Q: What does r2SCAN+D3 give for orthorhombic SrZrO3 (strontium zirconium oxide) (Pnma)?
A: The lattice parameter a is 5.823 Å, the b-axis length is 8.185 Å and the c-axis lattice parameter is 5.777 Å.
As measured, SrZrO3 (Pnma) has a = 4.101 Å (perovskite, on the paper's own axes).

Q: What does RPBE give for Bi7O5F11 (C2)?
A: The lattice parameter a is 13.901 Å, the b-axis length is 5.889 Å, the c-axis lattice parameter is 9.489 Å and the angle between the a and c axes is 96.33 deg.
In the lab, it shows a = 13.524, b = 5.529, c = 9.189 Å (293 K, powder X-ray diffraction, on the paper's own axes).